Simulation summary

At the r2SCAN meta-GGA level, the (001) facet of V3B3C (Cmcm) (7.4-Å-thick slab) shows an average DOS within approximately ±0.2 eV of the Fermi level of 0.511 states/eV per atom. According to r2SCAN meta-GGA, Pt2BiTe3 (P-3m1) has an average DOS within approximately ±0.4 eV of the Fermi level of 0.396 states/eV per atom. According to vdW-DF2, Cl substituting for S (site 6 of 7) in TiMo3S7Se (Pm) (1 in 28) (remark: doubtful: it includes the strain energy of another functional's geometry) has a ΔE_sub of -0.89 eV. At the vdW-DF2 level, the (100) surface of SrSnS2 (P21/m) (8.4 Å film) shows an electron affinity χ of 3.46 eV. At the GGA-PBEsol level, a Mn_Ti center in TiZn (P4/mmm) (substitution level 1/16) shows a ΔE_sub of 0.68 eV. According to r²SCAN+SOC, a Hf_Sr center (9-fold site) in Sr2Ir2InSi (P4mm) (substitution level 1/8) has an average DOS within approximately ±0.4 eV of the Fermi level of 0.493 states/eV per atom. At the GGA-PBEsol level, a neutral Al vacancy (next to 2 Al) in Y3CuAl3 (P-1) (28-atom cell, from the pure elements) shows a formation enthalpy of 1.85 eV. At the r2SCAN meta-GGA level, a V_Ru⁰ center in RuCuAl6 (P2/m) (32-site supercell) shows an average outward movement of the atoms coordinating the defect site of -0.031 Å and a largest atomic shift in the host crystal of 0.062 Å. At the HISS level, a neutral O vacancy (site 2 of 4) in BaLaNiBiO6 (Cm) (30-atom cell) (remark: doubtful) shows a theoretical maximum bandgap in the neighbourhood of the Fermi energy of 1.206 eV. At the HSE06 hybrid DFT level, Ta5Nb4 (Fmmm) shows a V/N of 18.0 Å³/atom. According to HSE06 hybrid DFT, lautite (CuAsS) (remark: doubtful) has a theoretical direct gap Eg,dir of 0.967 eV. According to HSE06 hybrid DFT, the (100) facet of MgMnSi (P4/nmm) (9.5-Å-thick slab) has an average DOS within approximately ±0.2 eV of the Fermi level of 0.280 states/eV per atom and a spin polarisation of the electronic states near the Fermi level of 6.77 %. At the r²SCAN+rVV10 level, Ge2Bi2S5 (P-3m1) shows an a of 3.924 Å, a unit-cell edge length c of 15.66 Å, a density ρ of 5.752 g/cm³, an average nearest-neighbor distance ⟨dNN⟩ of 2.712 Å and an average interlayer distance d of 15.66 Å. At the vdW-DF3-opt1 level, the (100) facet of TiRh5 (Cmmm) (7.6-Å-thick slab) (remark: doubtful: it includes the strain energy of another functional's geometry) shows a γ_surf of 2.85 J m-2. According to GGA-PBEsol, the (110) facet of Ti7Mn2 (C2/m) (11.5-Å-thick slab) has a γ_surf of 2.32 J m-2. At the MACE-MPA-0 (machine-learned potential) level, CaMgGa3 (I-4m2) (remark: without LO-TO splitting) shows a highest Γ-point phonon frequency of 233 cm-1. According to PET-OMat-S (machine-learned potential), the (100) facet of Zr4Zn2S (C2/m) (13.3-Å-thick slab) has a γ_surf of 1.62 J m-2. According to r2SCAN meta-GGA, an Y_Ni⁰ center in Y3Co7Ni2 (C2/m) (36-site supercell) has an average outward movement of the atoms coordinating the defect site of 0.225 Å and a largest atomic shift in the host crystal of 0.289 Å. According to HSE06+D3, a sheet of MoSSe (Pnnm) (2 layers) has an electron affinity χ of 3.83 eV. At the HISS level, the (100) surface of AuSnAs (C2) (16.7 Å film) (remark: doubtful) shows a work function Φ of 5.16 eV. Experiment gives VCo3 (P6/mmm) a volume of 11.21 Å³/atom (diffraction). At the GGA-PBEsol level, VCo3 (Pm-3m) shows a V/N of 10.4 Å³/atom. According to r2SCAN meta-GGA, a V_Al⁰ center in YZn2Al2 (I4/mmm) (25-site supercell) has an average outward movement of the atoms coordinating the defect site of -0.077 Å and a largest atomic shift in the host crystal of 0.207 Å. According to GGA-PBEsol, the (010) facet of ordered PbS0.2Te0.8 (C2/m) (9.0-Å-thick slab) has a γ_surf of 0.32 J m-2. According to r2SCAN meta-GGA, a Sc_In center in corundum-type In2O3 (substitution level 1/16) has a ΔE_sub of -4.88 eV. At the GGA-PBEsol level, the (100) surface of CaMnFeSi2 (I-4m2) (3.8 Å film) shows a max. atomic spin moment ms of 3.017 μ_B. At the PET-OMat-S (machine-learned potential) level, TiNb2Ge6 (C222) shows a shear modulus (VRH average) of 86.77 GPa, a polycrystalline Young's modulus (Hill) of 213.4 GPa, a Hill-averaged Poisson ratio of 0.229, a vL (polycrystal) of 5.726 km s⁻¹, a shear sound speed (polycrystalline) of 3.393 km s⁻¹ and a θD^el of 440.5 K. According to AM05, a Cd_Fe center in fcc Fe (Fm-3m) (substitution level 1/27) (remark: doubtful: it includes the strain energy of another functional's geometry) has a ΔE_sub of 1.00 eV. According to r²SCAN+SOC, HfZr2N (Immm) has an average DOS within approximately ±0.2 eV of the Fermi level of 0.476 states/eV per atom and an average Fermi velocity of 4.044 10⁵ m/s. At the r2SCAN meta-GGA level, a Ta_Ga center in wurtzite GaP (substitution level 1/18) shows a total magnetic moment per cell of 1.999 μ_B and a max. atomic spin moment ms of 1.084 μ_B. At the r²SCAN+D4 level, Cu2SiSe3 (Cmc2_1) (remark: doubtful: it includes the strain energy of another functional's geometry) shows a formation energy per atom of -0.34 eV atom⁻¹. According to HSEsol, Ag substituting for Mg (site 2 of 6) in Mg3ZnO4 (R3m) (16.7% Ag) (remark: doubtful) has a theoretical maximum bandgap in the neighbourhood of the Fermi energy of 1.711 eV. At the HSE06 hybrid DFT level, the (10-10) facet of MgPb2Se3 (P-3m1) (10.8-Å-thick slab) shows an IP of 4.77 eV.